DFT results

With hybrid DFT (HSE06), we obtain for cubic LaNa3O3 in Pm-3m a calculated Eg of 2.3 eV. With PBEsol+DMFT at 600 K with a fixed double counting, paramagnetic, we obtain for Pr4FeSn8 in Pmm2 (remark: 4f levels left out; 4f moments left out) a charge gap of the paramagnetic DMFT solution of 0.0 eV, a mass enhancement m*/m from DFT+DMFT of 2.39, a DMFT electronic specific heat coefficient per formula unit of 67.1 mJ/(mol K²), an instantaneous on-site magnetic moment m_inst (DMFT) of 2.275 μB and a long-time μ_loc (DMFT) of 1.78 μB. Calculations on the (012) face of monoclinic tetrachlorodiphosphine (P2Cl4) in P2_1/c with r²SCAN+rVV10 yield a γ_surf of 0.1 J/m2. Calculations on tetragonal Mn5Sr5O13 in P4/m with hybrid DFT (HSE06) yield a calculated direct band gap of 2.20 eV, a mass density of 5.44 g/cm³ and a formation energy with respect to competing phases of 7 meV atom⁻¹. With r²SCAN+DMFT at 600 K with a fixed double counting, paramagnetic, we obtain for BaNiN in Pnma (double counting: fixed, bands: r2scan, kelvin: 600) a charge gap of the paramagnetic DMFT solution of 0.0 eV. With DFT (r2SCAN), we obtain for tetragonal Ru2SmSi2 in I4/mmm a bulk elastic modulus of 151 GPa. Calculations on L10 NiFe in P4/mmm with DFT (r2SCAN) yield a mass density of 8.52 g/cm³, a formation energy with respect to competing phases of -8 meV atom⁻¹, an atomization energy per atom of 4.76 eV atom⁻¹ and a N(EF) of 0.61 per eV per atom. As measured, NiFe (tetrataenite, P4/mmm) has a density of 8.275 g/cm³ (calculated from cell). With r²SCAN+rVV10, we obtain for orthorhombic Si2Te in Cmcm a shear modulus G of 22 GPa and an E of 54 GPa. Calculations on cubic Al2RhNi in Fm-3m with DFT (r2SCAN) yield a calculated Eg of 0.0 eV. Calculations on rhombohedral AlBiO3 with DFT (r2SCAN) yield an E_f of -2.3 eV atom⁻¹. With the RPA on formation and cohesion (on r²SCAN's orbitals), we obtain for orthorhombic InLaSr in Pnma (remark: from fcc In) a formation energy from exact exchange plus RPA correlation (EXX+RPA) of -0.42 eV atom⁻¹. Calculations on cubic ordered InAs0.75P0.25 in P-43m with r²SCAN+rVV10 yield an E_f of -0.4 eV atom⁻¹. With DFT (r2SCAN), we obtain for the (311) surface of MnNi4 in Cmmm a work function φ of 4.5 eV. Calculations on monoclinic Ba2SrB2O6 in C2/m with diffusion Monte Carlo on cohesion (with LDA's fixed nodes) yield a DMC atomization energy per atom of 6.16 eV atom⁻¹. With DFT (r2SCAN), we obtain for CaF2-type cobalt disilicide an E_f of -0.4 eV atom⁻¹. In experiments on CoSi2 (Fm-3m), the formation enthalpy is -102.9 kJ/mol, or -0.3555 eV/atom. Calculations on the (111) face of pyrochlore Ru2In2O7 with DFT (r2SCAN) (remark: may be polar) yield a γ_surf of 1.3 J/m2. Calculations on LiNbO3-type ZnSnO3 in R3c with hybrid DFT (HSE06) yield a calculated direct band gap of 3.15 eV. Experimentally, ZnSnO3 (R3c) has a band gap of 3.4 eV. With r²SCAN+U+rVV10, we obtain for monoclinic zinc iodate (Zn(IO3)2) in P2_1 a bulk elastic modulus of 44 GPa. Experiment gives Zn(IO3)2 (P21) a bulk modulus of 21.6 GPa (powder, high-pressure X-ray diffraction). Calculations on the (011) surface of MnAl3 in P-1 with DFT (r2SCAN) yield a γ_surf of 1.2 J/m2. With hybrid DFT (HSE06), we obtain for SrEr2S4 in Pnma (remark: 4f levels left out) a calculated Eg of 2.7 eV. Experimentally, SrEr2S4 (Pnma) has a band gap of 3.54 eV (orthorhombic). With r²SCAN+U, we obtain for monoclinic Fe2Ge3O8 in C2/m an E_f of -1.8 eV atom⁻¹. Calculations on triclinic DCPA (CaHPO4) in P1 with DFT (r2SCAN) yield a bulk elastic modulus of 80 GPa. Calculations on rhombohedral RuSr3O6 in R-3 with DFT (r2SCAN) yield an E_f of -2.3 eV atom⁻¹. With DFT (r2SCAN), we obtain for tetragonal Bi2Ti2CaO in P4/mmm a largest site-resolved magnetic moment of 0.51 μB, a Js of 0.00 T, a magnitude of the spin polarization at the Fermi level of 0.00 % and a min(E_non-FM) − EFM of -20 meV per magnetic atom.